Calculated properties

Calculations on the (110) facet of CsCl (cesium chloride) (space group Pm-3m) (slab thickness = 16.8 Å) with PBE+D4 yield an EA of 0.9 eV.

With HSE06@PBE, we obtain for tetragonal gamma-lithium aluminate(001) (slab thickness = 7.8 Å) an EA of 2.2 eV.

Calculations on the (11-20) surface of BaSrHgAs2 (space group P3m1) (9.2 Å film) with DFT (PBEsol) yield an EA of 3.1 eV.

With DFT (PBEsol), we obtain for zinc-blende mercury telluride(110) (slab thickness = 11.8 Å) an EA of 4.6 eV. Experiment gives HgTe (F-43m) an electron affinity of 5.5 eV.

With DFT (PBEsol), we obtain for the (11-20) facet of CuInO2 (copper indium oxide) (space group P3m1) (slab thickness = 6.9 Å) an EA of 4.7 eV.

With revPBE, we obtain for the (110) surface of BeTe (space group F-43m) (9.9 Å film) an EA of 3.7 eV.

Calculations on diamond cubic silicon(001) (slab thickness 5.4 Å, H-passivated) with HSE06@PBE yield an EA of 3.1 eV.

With DFT (PBE), we obtain for a slab model of the (100) surface of LiBeAs (~9 Å thick, indexed on the ordered crystal's axes) an EA of 3.1 eV.

Calculations on wurtzite zinc oxide(10-10) (space group P63mc) (slab thickness = 8.5 Å) with DFT (PBEsol) yield an EA of 4.9 eV. Experimentally, it has an electron affinity of 4.6 eV ((10-10) face).

With DFT-LDA, we obtain for Ga2Al3Sb5(11-20) (space group Cm) (slab thickness = 8.7 Å) an EA of 4.2 eV.

With DFT-LDA, we obtain for Si5C(100) (space group I-4m2) (slab thickness 7.1 Å, H-passivated) an EA of 3.8 eV.

Calculations on As substituting for Se (next to 3 Sb) in a sheet of BiSbSe3 (1 in 21) with HSEsol (remark: doubtful) yield an EA of 5.8 eV.

Calculations on the (110) surface of Na2HgO2 (space group I4/mmm) (9.8 Å film) with DFT (PBE) yield an EA of 3.0 eV.

With r2SCAN+rVV10, we obtain for a neutral vacancy on the Te sublattice (V_Te) in a sheet of InTe (indium monotelluride) (supercell size: 36 atoms) an EA of 4.6 eV.

With DFT (PBE), we obtain for TlTaS3(010) (space group Pnma) (slab thickness = 7.1 Å) an EA of 3.9 eV.

With HSE06@PBE, we obtain for 2H-silicon carbide(10-10) (slab thickness 5.3 Å, H-passivated) an EA of 1.2 eV.